Computed values

According to r²SCAN, Ru₃Ta₂Zr in P4/mmm, no. 123 has a K0 of 211 GPa. According to r2SCAN+rVV10, C₂₀H₂₄CuN₂O₄ in P-1, no. 2 has a K0 of 18 GPa. According to r²SCAN, CuLaSrO₄ in I4mm, no. 107 has a K0 of 147 GPa. According to r²SCAN, alpha-SrGeP₂O₈ has a K0 of 86 GPa. At the r²SCAN level, HfTi3Pd2 in P4mm shows a K0 of 149 GPa. At the r2SCAN+rVV10 level, C18H18N8NiO2 in P-1 shows a K0 of 15 GPa. At the r2SCAN+U+rVV10 level, FeSeBr₇ in Pc, no. 7 shows a K0 of 11 GPa. At the r2SCAN+U+rVV10 level, C₅H₆N₂NiO₆ in P-1, no. 2 shows a K0 of 39 GPa. At the r2SCAN+U level, MnGe₂O₆ in P4₂/mnm, no. 136 shows a K0 of 251 GPa. According to r²SCAN, Zn₈Mg₄La in I4/mmm, no. 139 has a K0 of 69 GPa. Experimentally, CoSi (P213) has a bulk modulus of 207 GPa. At the r²SCAN level, B20 cobalt monosilicide shows a K0 of 247 GPa. According to r2SCAN+U, SnGeVO₆ in P4₂nm, no. 102 has a K0 of 240 GPa. At the r²SCAN level, La3Co2(CN)2N in I4/mmm shows a K0 of 169 GPa. According to r²SCAN, TiVAl in P63/mmc has a K0 of 114 GPa. According to r²SCAN, ZnRh₂Ti in Fm-3m, no. 225 has a K0 of 214 GPa. According to r²SCAN, Al₄Au₃AgLa₂ in P-4m2, no. 115 has a K0 of 100 GPa. Experimentally, BiS2 (monoclinic high-pressure phase, C2/m) has a bulk modulus of 35.5 GPa (powder XRD in diamond anvil cell). At the r2SCAN+rVV10 level, bismuth disulfide in P2₁, no. 4 shows a K0 of 39 GPa. According to r²SCAN, Al₃AuSr in I4mm, no. 107 has a K0 of 74 GPa. Experimentally, Ni2B (I4/mcm) has a bulk modulus of 236.8 GPa (powder, high-pressure X-ray diffraction). According to r²SCAN, Ni2B in C2/m has a K0 of 235 GPa. At the r2SCAN+rVV10 level, Te₂Se in P6₃/mmc, no. 194 shows a K0 of 59 GPa. According to r2SCAN+U, 6H-CrBaO₃ has a K0 of 149 GPa. According to r²SCAN, Ag5In2F12 in C2/m has a K0 of 39 GPa. According to r2SCAN+U, V₄LaSr₃O₁₂ in I4/m, no. 87 has a K0 of 187 GPa. According to r²SCAN, Cu3AsS4 in P-43m has a K0 of 80 GPa.